Computed values

| Crystal | Space group | System | Theory | Remark | Result | experiment |
|---|---|---|---|---|---|---|
| ordered K$_{0.25}$Na$_{0.75}$CN | Pm | - | PBEsol | - | volume 29.0 Å3/atom | - |
| Ba$_{2}$Zn$_{2}$PSbF$_{2}$ | P4mm | - | PET-MAD-S 1.6 (machine-learned potential) | - | frequency of the lowest Γ-point optical mode (negative values denote imaginary frequencies) 65.01 cm^-1 | - |
| Hf$_{2}$S | P-3m1 | - | r2SCAN | - | cell length a 3.420 Å; c-axis lattice parameter 5.678 Å; density 11.23 g cm⁻³; average nearest-neighbour interatomic distance 2.584 Å | Hf2S (P63/mmc): density = 11 g/cm³ (x-ray) |
| V$_{2}$O | P-3m1 | - | MACE-MPA-0 (machine-learned potential) | - | volume 13.5 Å3/atom | - |
| Ba$_{2}$RuZnN | P4/mmm | - | r2SCAN | - | frequency of the lowest Γ-point optical mode (negative values denote imaginary frequencies) 25.57 cm^-1 | - |
| SrMg$_{2}$SbBi | P3m1 | - | PBEsol | - | volume 30.5 Å3/atom | - |
| MoPt$_{2}$Ni$_{2}$ | C2/m | - | SevenNet-0 (machine-learned potential) | doubtful: it relaxed to a cell whose proportions differ from the given one's by over 8% | formation energy -0.29 eV atom⁻¹ | - |
| ScBi$_{2}$O$_{4}$Br | P4/mmm | - | r2SCAN | - | hole effective mass (harmonic mean over directions) 0.825 m_0 | - |
| NaBiZr$_{2}$O$_{6}$ | Imm2 | - | r2SCAN | doubtful | average electron effective mass 0.74 m_0 | - |
| VMn3 | Pm-3m | - | r2SCAN | - | frequency of the lowest Γ-point optical mode (negative values denote imaginary frequencies) 159.3 cm^-1 | - |
| AgTlSe$_{2}$ | R-3m | - | LDA | without LO-TO splitting | highest phonon wavenumber at q = 0 (without LO–TO splitting) 143 cm^-1 | - |
| FeCr$_{2}$S$_{4}$ | C2/m | - | r2SCAN | without LO-TO splitting | highest phonon wavenumber at q = 0 (without LO–TO splitting) 446 cm^-1 | FeCr2S4 (cubic spinel, Fd-3m): highest zone-centre phonon = 380 cm⁻¹ (single crystal, FIR reflectivity) |
| LiFeTi$_{2}$O$_{6}$ | R3 | - | HSE06 | not the ground state | volume 10.0 Å3/atom | - |
| Ba$_{2}$LaTaO$_{6}$ | R-3 | +1.6% uniaxial strain along [1-100] | HSE06 | doubtful: the cells may differ in a second way, such as a distortion that only some of them made, so their differences needn't come from the stated change | minimum first-shell distance around Ba 2.729 Å; longest Ba bond length in the first coordination shell 2.780 Å | - |
| ZnNbF6 | P312 | at 20 GPa | r2SCAN | - | density of states within about 0.2 eV of the Fermi energy 1.150 states/eV per atom | - |
| CsHSe | I4mm | - | LDA | - | average electron effective mass 0.36 m_0 | - |
| MgLa$_{4}$Al | P4/mmm | - | r2SCAN | - | formation energy -0.15 eV atom⁻¹ | - |
| CaCoSn | P4/nmm | - | HISS | - | magnetic moment per atom 0.65 μ_B/atom | - |
| Pb$_{6}$S$_{3}$SeTe$_{2}$ | C2/m | +3.6% shear strain between [010] and [100] | r2SCAN | - | frequency of the lowest Γ-point optical mode (negative values denote imaginary frequencies) -42.09 cm^-1 | - |
| rhombohedral perovskite BiAlO$_{3}$ | - | - | PBEsol | - | formation energy -2.21 eV atom⁻¹ | - |
| Y$_{2}$InCu$_{3}$O$_{6}$ | C2/m | - | PBEsol | - | K$_{0}$ 128 GPa | - |
| ordered Sc$_{0.6}$Ga$_{0.2}$Al$_{0.2}$N | R3m | -1.5% uniaxial strain along [0001] | PET-OMat-S (machine-learned potential) | - | volume 13.2 Å3/atom | - |
| TeO$_{2}$ | C2 | +3% biaxial strain in the (100) plane, other dimensions held | HISS | - | calculated minimum direct band gap 5.027 eV | unstrained TeO2 (alpha-TeO2 (paratellurite), P41212): smallest direct gap = 3.79 eV (powder, diffuse reflectance spectroscopy) |
| ZnIn$_{2}$Se$_{4}$ | P-42m | - | PBEsol | - | frequency of the lowest Γ-point optical mode (negative values denote imaginary frequencies) 53.45 cm^-1 | - |
| Ba2SnS4 | P21/m | - | r2SCAN+SOC | - | average electron effective mass 0.52 m_0 | - |
| YWF$_{6}$ | Fm-3m | - | HSE06 | - | calculated band gap E$_{g}$ 0.00 eV | - |
| ordered Ga$_{0.5}$Al$_{0.5}$BN$_{2}$ | Amm2 | -1.5% biaxial strain in the (001) plane | r2SCAN | - | volume 8.1 Å3/atom | - |
| Na$_{2}$NiO$_{2}$ | P-3m1 | - | r2SCAN | - | frequency of the lowest Γ-point optical mode (negative values denote imaginary frequencies) 41.55 cm^-1 | - |
| Hf$_{3}$NbCN$_{3}$ | P4/mmm | - | r2SCAN | - | volume 11.6 Å3/atom | - |
| ordered Mg$_{0.5}$Hg$_{0.5}$O | R-3m | +2% uniaxial strain along [1-100] | DD-RSH-CAM | - | calculated band gap E$_{g}$ 4.21 eV | - |
| AuCuIn$_{4}$ | P4/mmm | +1% biaxial strain in the (110) plane | OFR2 | - | volume 22.1 Å3/atom | - |
| HfSnPtSe$_{6}$ | Cm | on the lattice of TiSnPtSe6 | r2SCAN+D3(BJ) | - | calculated band gap E$_{g}$ 0.91 eV | - |